{"compound": "Zn2NCl", "space_group": "P3m1", "system": "+2% biaxial strain in the (0001) plane", "method": "LDA", "remark": "doubtful: the gap is so narrow that the bands may be crossed or inverted", "theoretical smallest direct gap [eV]": 0.017, "observed": "unstrained Zn2NCl (Pna21): band gap = 3.21 eV"}
{"compound": "Y2Al5BN8", "space_group": "P3m1", "system": "at p = 6 GPa", "method": "PBE", "lattice constant a [Å]": 3.198, "lattice constant c [Å]": 20.66, "density [g/cm³]": 3.953, "mean distance to the nearest neighbour [Å]": 1.867, "shortest distance from Y to its first shell of neighbours [Å]": 2.100, "longest distance from Y to its first shell of neighbours [Å]": 2.314}
{"compound": "ScBi2FeO6", "space_group": "R3", "system": "+2.25% (0001) biaxial strain, out-of-plane dimension fixed", "method": "PBEsol+U", "remark": "not the ground state", "net moment [μB/atom]": 0.50}
{"compound": "MoPdGe", "space_group": "P4/nmm", "method": "PBE", "density of states within about 0.2 eV of the Fermi level [states/eV per atom]": 0.666, "Drude plasma energy (mean over directions) [eV]": 5.519, "Drude plasma energy (in the basal plane) [eV]": 6.246, "Drude plasma energy (along c) [eV]": 3.654, "resistivity times mean free path, ρλ (mean over directions) [10⁻¹⁶ Ω m²]": 9.778, "resistivity times mean free path, ρλ (in the basal plane) [10⁻¹⁶ Ω m²]": 7.894}
{"compound": "Sn2ZrTiO6", "space_group": "Pmm2", "method": "PBE", "volume [Å³/atom]": 14.4}
{"compound": "Fe3CoNi8", "space_group": "Pmmm", "system": "biaxial ε_∥ = -1.2%, (001) plane", "method": "PBEsol", "density of states within about 0.4 eV of the Fermi level [states/eV per atom]": 0.828, "spin polarisation near the Fermi level [%]": -54.27, "largest spin moment on one atom [μB]": 2.820, "energy relative to the unstrained cell [meV/atom]": 2.996, "mean in-plane stress, positive in tension [GPa]": -3.710}
{"compound": "Heusler MnCo2Si", "space_group": "Fm-3m", "system": "cell parameters taken from MnCo2Ge", "method": "r2SCAN", "density of states within about 0.2 eV of the Fermi level [states/eV per atom]": 0.316, "mean Fermi velocity [10⁵ m/s]": 5.279, "spin polarisation near the Fermi level [%]": 90.67, "largest spin moment on one atom [μB]": 3.171, "observed": "unstrained MnCo2Si (Heusler, Fm-3m): ordered moment = 3.57 μB (for Mn)"}
{"compound": "SrHfBr2", "space_group": "P-3m1", "method": "PET-MAD-S 1.6 (machine-learned potential)", "volume [Å³/atom]": 24.8}
{"compound": "Ba2ZrTiO6", "space_group": "P4/mmm", "system": "at p = 2 GPa", "method": "PBEsol", "mean electron mass [m_e]": 0.67}
{"compound": "NaAlTe2", "space_group": "I4/mcm", "method": "LDA", "theoretical smallest direct gap [eV]": 1.172}
{"compound": "Ga5P2As2Sb", "space_group": "I-4m2", "method": "PBEsol", "elastic constant C13 [GPa]": 50.13, "elastic constant C33 [GPa]": 111.1, "elastic constant C44 [GPa]": 53.35}
{"compound": "TaWGeSi3", "space_group": "Amm2", "method": "PW91", "volume [Å³/atom]": 14.7}
{"compound": "Li3Fe3PdO8", "space_group": "R-3m", "system": "+1.6% (0001) biaxial strain, out-of-plane dimension fixed", "method": "r2SCAN", "mean distance to the nearest neighbour [Å]": 2.059, "shortest distance from Li to its first shell of neighbours [Å]": 2.180, "longest distance from Li to its first shell of neighbours [Å]": 2.185}
{"compound": "Al4SbPAs2", "space_group": "Pm", "method": "PBE", "energy of formation [eV/atom]": -0.40}
{"compound": "NaBiNb2O6", "space_group": "Fm-3m", "method": "LAK", "density of states within about 0.2 eV of the Fermi level [states/eV per atom]": 0.354}
{"compound": "BaAg2ZrTe4", "space_group": "Cmm2", "method": "r2SCAN", "theoretical band gap [eV]": 1.54}
{"compound": "Ge3SiC2", "space_group": "P3m1", "system": "at 1 GPa", "method": "r2SCAN+rVV10", "change in volume [%]": -1.458}
{"compound": "CuHgMnF6", "space_group": "P-31c", "method": "r2SCAN", "theoretical gap between filled and empty bands at the mesh's k-points, which can be wider than the band gap (0 if under 0.1 eV) [eV]": 0.00}
{"compound": "B2NP", "space_group": "P-6m2", "method": "rev-vdW-DF2", "energy of formation [eV/atom]": 0.12}
{"compound": "InGaAsBi", "space_group": "Pmm2", "method": "LDA", "shear modulus (Hill average) [GPa]": 24.09, "Young's modulus (Hill average) [GPa]": 62.55}
{"compound": "Al6As5Sb", "space_group": "P3m1", "system": "+1% (0001) biaxial strain, out-of-plane dimension fixed", "method": "HSE06@PBE", "theoretical smallest direct gap [eV]": 1.252}
{"compound": "CuAl2-type AgIn2", "system": "biaxial ε_∥ = -0.8%, (001) plane", "method": "PBEsol", "theoretical band gap [eV]": 0.00, "observed": "unstrained AgIn2 (C16, I4/mcm): band gap = 0 eV (a metal, no gap)"}
{"compound": "Pd5SiSn", "space_group": "R3m", "method": "PET-MAD-S 1.6 (machine-learned potential)", "elastic constant C11 [GPa]": 157.6, "elastic constant C12 [GPa]": 165.7, "elastic constant C13 [GPa]": 115.6, "elastic constant C33 [GPa]": 109.8, "elastic constant C44 [GPa]": 30.91}
{"compound": "Sn3SSe2", "space_group": "P-3m1", "system": "cell parameters taken from Pb3SSe2", "method": "MACE-MPA-0 (machine-learned potential)", "bulk modulus [GPa]": 33}